First-principles data

When a two-dimensional (2D) nanosheet of InGaS2 (lattice fixed to that of InGaSe2) is calculated with HSE06@PBE, the calculated VBM–CBM gap is 1.71 eV. We ran AM05 on Hf2SiN4 [Fd-3m, cubic] (ε_biax = +3% in the (111) plane) and found that its calculated VBM–CBM gap is 0.00 eV. When Ti3Mo3C2N4 [P3m1] (on the lattice of Hf3Mo3C2N4) is calculated with DFT-PBE, the calculated VBM–CBM gap is 0.00 eV. When InTe [P63/mmc] (-1.2% biaxial strain in the (0001) plane) is calculated with DFT (LDA), the calculated VBM–CBM gap is 0.17 eV. In experiments on InTe (P63/mmc), the band gap is 2.1 eV (film, 1 layer, scanning tunnelling spectroscopy). We ran PBE0 on YTlTe2 [I4/mcm, tetragonal] and found that its calculated VBM–CBM gap is 1.68 eV. When 21R-SiC (ε_biax = -2% in the (0001) plane) is calculated with DFT-PBEsol, the calculated VBM–CBM gap is 1.60 eV. In the lab, unstrained SiC (21R, R3m) shows a band gap of 2.86 eV (4.2 K, indirect, exciton gap (exciton binding energy not added)). When YC6 [Pm-3m] (on the lattice of YB6) is calculated with rSCAN, the calculated VBM–CBM gap is 0.00 eV. When H2O [C222_1, orthorhombic] is calculated with HSE06@PBE, the calculated VBM–CBM gap is 6.88 eV. As measured, H2O (ice, P63/mmc) has an optical gap of 7.4 eV (ultraviolet absorption edge). We ran DFT-PBEsol on Na2Cu2WO6 [C2/m, monoclinic] and found that its calculated VBM–CBM gap is 0.67 eV. We ran HSE06@PBE on PbCdSeTe [R3m] and found that its calculated VBM–CBM gap is 1.34 eV. When BiSbSTe2 [R3m] (+2% biaxial strain in the (0001) plane, other dimensions held) is calculated with DFT (LDA), the calculated VBM–CBM gap is 0.50 eV. We ran DFT-PBE on SnSiO4 [Cmmm] (-4.5% biaxial strain in the (100) plane, other dimensions held) and found that its calculated VBM–CBM gap is 3.19 eV. We ran PBE0 on Sc2TaNbO8 [I-4, tetragonal] (under biaxial strain of -3% in the (001) plane, other dimensions fixed) and found that its calculated VBM–CBM gap is 5.84 eV. We ran PBE0@PBE on Li2TaNbO6 [Pmm2, orthorhombic] and found that its calculated VBM–CBM gap is 4.51 eV. We ran MS2 on SrBeTiPb2 [P4/nmm, tetragonal] (ε_biax = +1.5% in the (001) plane) and found that its calculated VBM–CBM gap is 0.00 eV. We ran DFT (LDA) on TaOs2Al [Fm-3m, cubic] and found that its calculated VBM–CBM gap is 0.00 eV.